Calculations on the (11-20) surface of Ga2BP3 (P3m1) (5.4 Å film) with HISS yield a computed electronic band gap of 0.77 eV. Calculations on the (0 1 0) face of GaInPAs (Pmm2) (10.2-Å-thick slab) with HISS (remark: doubtful: it includes the strain energy of another functional's geometry) yield a surface energy γ of 0.73 J m-2. With r2SCAN meta-GGA, we obtain for Zn<sub>5</sub>TiZr<sub>4</sub> (P4/mmm) an average volume per atom of 17.7 Å³/atom. With r2SCAN meta-GGA, we obtain for neutral V<sub>Pt</sub> (site 1 of 5) in Pt<sub>14</sub>HfMg (P4/mmm) (32-atom supercell) an average outward displacement of the defect's nearest neighbors of -0.040 Å and a largest displacement of a host atom of 0.069 Å. With r2SCAN meta-GGA, we obtain for Pt<sub>3</sub>Pd<sub>5</sub>Mo<sub>4</sub> (C2) a theoretical density of 13.88 g/cm3, an average distance from each atom to its closest neighbor of 2.722 Å, a unit cell dimension a of 9.165 Å, a b-axis lattice constant of 8.260 Å, a cell length c of 4.812 Å and a conventional unit-cell parameter β of 99.50 degrees. With HSE06 hybrid DFT, we obtain for neutral Zn<sub>Ag</sub> in Zn<sub>2</sub>AgBa (R-3m) (32-atom supercell) a density of electronic states g(E) within roughly 0.4 eV on either side of the Fermi level of 0.543 states/eV per atom. With TPSS, we obtain for a neutral Ru-on-P antisite in Ru3P2 (P-3m1) (30-atom cell, P-rich) (remark: doubtful: it includes the strain energy of another functional's geometry) a defect formation enthalpy ΔH<sub>f</sub> of 4.63 eV. Calculations on the (1 0 0) face of AlGaBAs<sub>3</sub> (Imm2) (11.3-Å-thick slab) with HSE06 hybrid DFT yield a computed minimum direct band gap of 1.293 eV. With TM, we obtain for NiAgIn2 (Imm2) a density of electronic states g(E) within roughly 0.2 eV on either side of the Fermi level of 0.444 states/eV per atom and an average Fermi velocity of 7.275 10⁵ m/s. With GGA-PBEsol, we obtain for Au<sub>Ni</sub> in Zn<sub>4</sub>NiRh<sub>3</sub> (P4/mmm) (1 of 4 replaced) a density of electronic states g(E) within roughly 0.4 eV on either side of the Fermi level of 0.596 states/eV per atom. Calculations on P<sub>Te</sub> (next to 6 Te) in PbTe<sub>3</sub> (P4/nmm) (1 of 24 replaced) with HSE06 hybrid DFT (remark: doubtful) yield a density of electronic states g(E) within roughly 0.4 eV on either side of the Fermi level of 0.341 states/eV per atom. Calculations on the (1 1 0) face of pyrite-type SiN<sub>2</sub> (9.4-Å-thick slab) with DFT-LDA yield an electron affinity (EA) of 5.14 eV. With GGA-PBEsol, we obtain for K<sub>La</sub> in monoclinic NbLaO<sub>4</sub> (1 of 4 replaced) a computed largest gap near E<sub>F</sub> of 2.862 eV and a computed occupied-unoccupied gap of 0.000 eV. In experiments on undoped NbLaO4 (monoclinic fergusonite, C2/c), the band gap is 4.35 eV (powder, UV-vis diffuse reflectance). With HSE06 hybrid DFT, we obtain for the (1 0 0) face of Cu<sub>2</sub>Au<sub>3</sub>Pd<sub>3</sub> (Immm) (9.8-Å-thick slab) a workfunction of 5.03 eV. With GGA-PBEsol, we obtain for YbAuSb (P63mc) an average volume per atom of 23.2 Å³/atom. When YbAuSb (P63mc) is measured, the volume is 23.99 Å³/atom (diffraction). Calculations on the (10-10) face of SnRhLu (P-62m) (6.5-Å-thick slab) with HSE06 hybrid DFT yield a workfunction of 3.72 eV. With SG4, we obtain for the (10-10) face of GaCu<sub>2</sub>RhSc<sub>4</sub> (R-3m) (5.3-Å-thick slab) a workfunction of 3.32 eV. Calculations on neutral Cu<sub>Ta</sub> in TaCu<sub>2</sub>KSe<sub>4</sub> (Pm) (32-site supercell, all Δμ = 0 relative to the elemental phases) with PET-MAD-S 1.6 (machine-learned potential) yield a defect formation enthalpy ΔH<sub>f</sub> of 4.53 eV. With GGA-PBEsol, we obtain for TiHfAs (I4/mmm) a density of electronic states g(E) within roughly 0.4 eV on either side of the Fermi level of 0.546 states/eV per atom, an isotropic shear modulus μ (Hill approximation) of 75.15 GPa, an aggregate Young's modulus Y (VRH) of 194.0 GPa, a c<sub>11</sub> of 218.2 GPa, a c<sub>12</sub> of 137.5 GPa and a c<sub>13</sub> of 99.32 GPa. Calculations on S<sub>P</sub> in SnPd<sub>7</sub>P<sub>2</sub>Te<sub>2</sub> (I4/mmm) (25% S doping) with rev-vdW-DF2 yield a density of electronic states g(E) within roughly 0.4 eV on either side of the Fermi level of 0.435 states/eV per atom. With r2SCAN+D3(BJ)-ATM, we obtain for a neutral C interstitial in Sn5Ge6C (Cm) (36-atom cell, from the pure elements) (remark: doubtful: it includes the strain energy of another functional's geometry) a defect formation enthalpy ΔH<sub>f</sub> of 1.16 eV. Calculations on InAgMgS<sub>3</sub> (Cm) with PET-OMat-S (machine-learned potential) yield a Debye temperature Θ<sub>D</sub> from the average sound velocity of 233.6 K. Calculations on Bi substituting for Te in Pt2Se3Te (Pm) (1 in 4) with r2SCAN meta-GGA yield a density of electronic states g(E) within roughly 0.4 eV on either side of the Fermi level of 0.232 states/eV per atom. With MS1, we obtain for the (010) surface of Ag2In (Pnma) (8.4 Å film) a workfunction of 4.16 eV. With GGA-PBEsol, we obtain for V4Ru8GaSi3 (Pmmm) a density of electronic states g(E) within roughly 0.4 eV on either side of the Fermi level of 0.744 states/eV per atom, a spin polarization near E<sub>F</sub> of 10.22 %, a largest atomic spin magnetic moment of 0.367 μB and a VRu<sub>2</sub>Ga–VRu<sub>2</sub>Si mixing energy (P42/mmc endmembers as reference) of -8.223 meV/atom. Calculations on neutral Ti<sub>i</sub> in Ti<sub>6</sub>N (P-31m) (28-atom supercell, N-rich conditions) with GGA-PBEsol yield a defect formation enthalpy ΔH<sub>f</sub> of 3.33 eV. Calculations on the (11-20) face of HgCd<sub>4</sub>Se<sub>5</sub> (R3m) (6.5-Å-thick slab) with GGA-PBEsol yield an electron affinity (EA) of 4.28 eV. With r2SCAN meta-GGA, we obtain for Ti<sub>Ta</sub> in Ta<sub>2</sub>Ba<sub>3</sub>O<sub>8</sub> (R-3m) (1 of 4 replaced) a net spin magnetization integrated over the cell of 1 μB and a largest atomic spin magnetic moment of 0.339 μB. Calculations on the (10-11) face of Sn<sub>4</sub>AuPt<sub>2</sub> (R-3m) (11.3-Å-thick slab) with r2SCAN+rVV10+SOC yield a computed electronic band gap of 0.00 eV. With r2SCAN meta-GGA, we obtain for a neutral La vacancy (site 2 of 2) in LaAlGe (P63/mmc) (48-atom cell) an average outward displacement of the defect's nearest neighbors of -0.132 Å and a largest displacement of a host atom of 0.402 Å. Calculations on YAP (AlYO<sub>3</sub>) with r2SCAN+D3(BJ)-ATM yield a computed electronic band gap of 6.27 eV. Calculations on FeNbScGe<sub>2</sub> (C2/m) with r2SCAN+rVV10 yield an average volume per atom of 15.9 Å³/atom.